Calculated properties

We ran PBEsol+DMFT at 600 K, paramagnetic on hollandite KV₄O₈ (double counting: following, kelvin: 600) and found that its charge gap of the paramagnetic DMFT solution is 0.0 eV, its correlation-induced mass enhancement calculated with DMFT is 3.1, its DMFT electronic specific heat coefficient per formula unit is 113.8 mJ/(mol K²), its largest long-lived local moment of the paramagnet along a single axis from dynamical mean-field theory is 1.1 Bohr magnetons and its maximum DMFT instantaneous local moment √⟨m_z²⟩ is 1.68 Bohr magnetons.
We ran r2SCAN+U on Ba₂NiTcO₆ (P6₃mc, no. 186) and found that its formation energy from the elements is -2.29 eV/atom.
We ran r2SCAN+U+rVV10 on TlVI₃ (P6₃/mmc, no. 194) and found that its average volume per atom is 35.5 Å3/atom.
We ran GGA-PBE on ScNiBeN (P4/nmm, no. 129) and found that its formation energy from the elements is -0.97 eV/atom.
When CeRh₃B₂ (P6/mmm, no. 191) is calculated with r2SCAN meta-GGA, the formation energy from the elements is -0.76 eV/atom.
Experimentally, Mn2CrSbO6 (P21/c) has a volume of 10.63 Å³/atom (300 K, diffraction). We ran r2SCAN+U on Mn₂CrSbO₆ (R3, no. 146) and found that its average volume per atom is 11.3 Å3/atom.
When HgGa₂O₄ (Fd3̄m, no. 227) is calculated with r2SCAN+rVV10, the ρ is 8.24 g/cm³, the E_compound − E_competing phases is 42 meV atom⁻¹ and the cohesive energy per atom is 4.22 eV/atom.
When MgGeP₂ (magnesium germanium phosphide) (I4̄2d, no. 122) is calculated with r2SCAN meta-GGA, the average volume per atom is 22.1 Å3/atom.
We ran r2SCAN meta-GGA on CaGd₂TlN (Imma, no. 74) and found that its maximum magnetic moment on an individual atom is 6.96 Bohr magnetons, its volume magnetization μ0M is 0.00 T, its modulus of the electron spin polarization P(EF) is 0.0 % and its lowest energy among non-FM spin configurations, referenced to FM is -8 meV per magnetic atom.
We ran r2SCAN meta-GGA on K₄Ca₂Co₉Ni₄Sb (I4/mcm, no. 140) (remark: the magnetic order is undecided) and found that its magnetization M is 0.91 μ_B/atom.
When inverse perovskite strontium lithium hydride is calculated with r2SCAN meta-GGA, the formation energy from the elements is -0.61 eV/atom.
We ran r2SCAN+rVV10 on RbTlTe (P21/m) and found that its modulus of rigidity (G) is 6 GPa and its Young's modulus (Y) is 15 GPa.
When double perovskite Ba₂ScNbO₆ (Fm3̄m, no. 225) (compare: mixture) is calculated with DFT-LDA, the calculated Eg (LDA) is 2.78 eV.
We ran r2SCAN meta-GGA on SrRhZn₂ (R3̄m, no. 166) and found that its magnetization M is 0.00 μ_B/atom.
When PtCuAl (P6₃/mmc, no. 194) is calculated with r2SCAN meta-GGA, the formation energy from the elements is -0.66 eV/atom.
We ran r2SCAN+U on Zn₄FeGaO₇ (P3m1, no. 156) and found that its average volume per atom is 11.3 Å3/atom.